r2SCAN gives Ba4LaZr3O12 in Im-3m a modulus of rigidity of 73.9 GPa, a Young's modulus E of 186 GPa, a Poisson's ratio σ of 0.26, a theoretical density of 6.00 g/cm3, an incompressibility K of 130 GPa and a universal anisotropy index (5G_V/GR + KV/KR − 6) of 0.21.
r2SCAN gives Ti4GeC2Sb in P-6m2 a modulus of rigidity of 91.1 GPa, a Young's modulus E of 229 GPa, a Poisson's ratio σ of 0.25, a theoretical density of 6.03 g/cm3, an incompressibility K of 155 GPa and a universal anisotropy index (5G_V/GR + KV/KR − 6) of 0.16.
r2SCAN gives V5CrMn6 in Immm a modulus of rigidity of 82.1 GPa, a Young's modulus E of 189 GPa, a Poisson's ratio σ of 0.15, a theoretical density of 6.54 g/cm3, an incompressibility K of 89.8 GPa and a universal anisotropy index (5G_V/GR + KV/KR − 6) of 0.04.
r2SCAN gives ZrPdAgAl in F-43m a modulus of rigidity of 28.7 GPa, a Young's modulus E of 80.8 GPa, a Poisson's ratio σ of 0.41, a theoretical density of 8.02 g/cm3, an incompressibility K of 144 GPa and a universal anisotropy index (5G_V/GR + KV/KR − 6) of 3.3.
r2SCAN+rVV10 gives La6SbAs2P3 in C2/m a modulus of rigidity of 43.7 GPa, a Young's modulus E of 109 GPa, a Poisson's ratio σ of 0.25, a theoretical density of 5.64 g/cm3, an incompressibility K of 71.4 GPa and a universal anisotropy index (5G_V/GR + KV/KR − 6) of 0.79.
r2SCAN predicts that Nb4Ge2CN in P-3m1 has a modulus of rigidity of 95.3 GPa, a Young's modulus E of 248 GPa, a Poisson's ratio σ of 0.30, a theoretical density of 7.91 g/cm3, an incompressibility K of 207 GPa and a universal anisotropy index (5G_V/GR + KV/KR − 6) of 1.2.
r2SCAN gives A15 Ti3Au a modulus of rigidity of 76.7 GPa, a Young's modulus E of 196 GPa, a Poisson's ratio σ of 0.28, a theoretical density of 8.61 g/cm3, an incompressibility K of 147 GPa and a universal anisotropy index (5G_V/GR + KV/KR − 6) of 0.07.
r2SCAN predicts that WMnB in Pnma has a modulus of rigidity of 203 GPa, a Young's modulus E of 500 GPa, a Poisson's ratio σ of 0.23, a theoretical density of 13 g/cm3, an incompressibility K of 307 GPa and a universal anisotropy index (5G_V/GR + KV/KR − 6) of 0.31.
r2SCAN gives LaCu5Ga7 in Imm2 a modulus of rigidity of 55.6 GPa, a Young's modulus E of 141 GPa, a Poisson's ratio σ of 0.27, a theoretical density of 7.90 g/cm3, an incompressibility K of 103 GPa and a universal anisotropy index (5G_V/GR + KV/KR − 6) of 0.07.
r2SCAN+rVV10 gives Ba2CaGa2As4 in C2/m a modulus of rigidity of 26.8 GPa, a Young's modulus E of 67.4 GPa, a Poisson's ratio σ of 0.26, a theoretical density of 5.22 g/cm3, an incompressibility K of 45.9 GPa and a universal anisotropy index (5G_V/GR + KV/KR − 6) of 0.25.
r2SCAN+rVV10 predicts that SrCaMgSbAs in Cmc2_1 has a modulus of rigidity of 30.7 GPa, a Young's modulus E of 74.6 GPa, a Poisson's ratio σ of 0.21, a theoretical density of 4.07 g/cm3, an incompressibility K of 42.9 GPa and a universal anisotropy index (5G_V/GR + KV/KR − 6) of 0.13.
r2SCAN gives La3CoAg2 in Cmmm a modulus of rigidity of 17.7 GPa, a Young's modulus E of 47.4 GPa, a Poisson's ratio σ of 0.34, a theoretical density of 7.18 g/cm3, an incompressibility K of 46.2 GPa and a universal anisotropy index (5G_V/GR + KV/KR − 6) of 0.59.
r2SCAN+U predicts that K2NaCrO4 in I-4 has a modulus of rigidity of 10.3 GPa, a Young's modulus E of 28.4 GPa, a Poisson's ratio σ of 0.38, a theoretical density of 2.76 g/cm3, an incompressibility K of 38.6 GPa and a universal anisotropy index (5G_V/GR + KV/KR − 6) of 15.
r2SCAN predicts that TaPt9Al2 in P4/mmm has a modulus of rigidity of 99.5 GPa, a Young's modulus E of 264 GPa, a Poisson's ratio σ of 0.33, a theoretical density of 18.3 g/cm3, an incompressibility K of 253 GPa and a universal anisotropy index (5G_V/GR + KV/KR − 6) of 0.29.
r2SCAN+rVV10 predicts that C4H12O10Sr in P-1 has a modulus of rigidity of 9.8 GPa, a Young's modulus E of 26.6 GPa, a Poisson's ratio σ of 0.36, a theoretical density of 2.10 g/cm3, an incompressibility K of 25.9 GPa and a universal anisotropy index (5G_V/GR + KV/KR − 6) of 4.8.
r2SCAN predicts that Ni9RuAl2 in P4/mmm has a modulus of rigidity of 99.0 GPa, a Young's modulus E of 256 GPa, a Poisson's ratio σ of 0.29, a theoretical density of 8.46 g/cm3, an incompressibility K of 204 GPa and a universal anisotropy index (5G_V/GR + KV/KR − 6) of 1.0.
r2SCAN predicts that BaMg6Au4 in P-6m2 has a modulus of rigidity of 22.4 GPa, a Young's modulus E of 59.9 GPa, a Poisson's ratio σ of 0.34, a theoretical density of 7.47 g/cm3, an incompressibility K of 62.0 GPa and a universal anisotropy index (5G_V/GR + KV/KR − 6) of 0.15.
r2SCAN+rVV10 gives Ta2RhS6 in C2/m a modulus of rigidity of 30.9 GPa, a Young's modulus E of 76.9 GPa, a Poisson's ratio σ of 0.25, a theoretical density of 6.31 g/cm3, an incompressibility K of 35.5 GPa and a universal anisotropy index (5G_V/GR + KV/KR − 6) of 4.7.
r2SCAN predicts that NbMnCoPt in Pmmm has a modulus of rigidity of 93.9 GPa, a Young's modulus E of 242 GPa, a Poisson's ratio σ of 0.29, a theoretical density of 11.9 g/cm3, an incompressibility K of 188 GPa and a universal anisotropy index (5G_V/GR + KV/KR − 6) of 0.55.
r2SCAN+rVV10 predicts that C12H12Cu2O4S4 in P21/c has a modulus of rigidity of 11.8 GPa, a Young's modulus E of 29.4 GPa, a Poisson's ratio σ of 0.24, a theoretical density of 2.02 g/cm3, an incompressibility K of 17.0 GPa and a universal anisotropy index (5G_V/GR + KV/KR − 6) of 4.9.
r2SCAN predicts that Ba2ScRhO6 in Fm-3m has a modulus of rigidity of 93.0 GPa, a Young's modulus E of 233 GPa, a Poisson's ratio σ of 0.25, a theoretical density of 6.42 g/cm3, an incompressibility K of 158 GPa and a universal anisotropy index (5G_V/GR + KV/KR − 6) of 0.01.
r2SCAN predicts that ceria (CeO2) in Fm-3m has a modulus of rigidity of 78.2 GPa, a Young's modulus E of 206 GPa, a Poisson's ratio σ of 0.32, a theoretical density of 7.11 g/cm3, an incompressibility K of 192 GPa and a universal anisotropy index (5G_V/GR + KV/KR − 6) of 0.92. In the lab, it shows a shear modulus of 82.7 GPa (cubic fluorite, ceramic, ultrasonic shear sound speed and XRD density), a Young's modulus of 200 GPa (ceramic, 297 K), a Poisson's ratio of 0.3 (fluorite), a density of 7.3 g/cm³ (approximate) and a bulk modulus of 220 GPa (powder, high-pressure synchrotron X-ray diffraction).
r2SCAN gives Hf2Co2Ga in Immm a modulus of rigidity of 62.4 GPa, a Young's modulus E of 165 GPa, a Poisson's ratio σ of 0.32, a theoretical density of 11.6 g/cm3, an incompressibility K of 156 GPa and a universal anisotropy index (5G_V/GR + KV/KR − 6) of 0.42.
r2SCAN+rVV10 gives C8H13ClN4O3 in C2 a modulus of rigidity of 10.9 GPa, a Young's modulus E of 28.4 GPa, a Poisson's ratio σ of 0.30, a theoretical density of 1.60 g/cm3, an incompressibility K of 18.0 GPa and a universal anisotropy index (5G_V/GR + KV/KR − 6) of 2.6.
r2SCAN gives CuInZrTe2S in Cmcm a modulus of rigidity of 24.1 GPa, a Young's modulus E of 59.4 GPa, a Poisson's ratio σ of 0.23, a theoretical density of 6.16 g/cm3, an incompressibility K of 35.5 GPa and a universal anisotropy index (5G_V/GR + KV/KR − 6) of 0.66.
r2SCAN gives Nb2CuAl3 in R-3m a modulus of rigidity of 126 GPa, a Young's modulus E of 301 GPa, a Poisson's ratio σ of 0.19, a theoretical density of 6.06 g/cm3, an incompressibility K of 163 GPa and a universal anisotropy index (5G_V/GR + KV/KR − 6) of 0.01.
r2SCAN+rVV10 predicts that BaMnBiF in P4/nmm has a modulus of rigidity of 25.4 GPa, a Young's modulus E of 64.2 GPa, a Poisson's ratio σ of 0.26, a theoretical density of 6.96 g/cm3, an incompressibility K of 44.2 GPa and a universal anisotropy index (5G_V/GR + KV/KR − 6) of 0.98.
r2SCAN gives Cs3KTe2O8 in P-3m1 a modulus of rigidity of 12.3 GPa, a Young's modulus E of 31.3 GPa, a Poisson's ratio σ of 0.27, a theoretical density of 4.35 g/cm3, an incompressibility K of 22.7 GPa and a universal anisotropy index (5G_V/GR + KV/KR − 6) of 0.54.
r2SCAN gives Rb2(H3PO4)(SeO4) in Pc a modulus of rigidity of 9.7 GPa, a Young's modulus E of 25.6 GPa, a Poisson's ratio σ of 0.32, a theoretical density of 3.12 g/cm3, an incompressibility K of 22.6 GPa and a universal anisotropy index (5G_V/GR + KV/KR − 6) of 1.4.
r2SCAN predicts that VRh4Zn2Ga in P4/mmm has a modulus of rigidity of 82.4 GPa, a Young's modulus E of 220 GPa, a Poisson's ratio σ of 0.33, a theoretical density of 10.3 g/cm3, an incompressibility K of 220 GPa and a universal anisotropy index (5G_V/GR + KV/KR − 6) of 0.51.
r2SCAN+rVV10 gives C12H13BrO2 in C2 a modulus of rigidity of 4.7 GPa, a Young's modulus E of 12.6 GPa, a Poisson's ratio σ of 0.33, a theoretical density of 1.68 g/cm3, an incompressibility K of 12.2 GPa and a universal anisotropy index (5G_V/GR + KV/KR − 6) of 1.0.
r2SCAN predicts that MnPdAs in P-62m has a modulus of rigidity of 18.0 GPa, a Young's modulus E of 51.4 GPa, a Poisson's ratio σ of 0.43, a theoretical density of 8.10 g/cm3, an incompressibility K of 118 GPa and a universal anisotropy index (5G_V/GR + KV/KR − 6) of 0.68.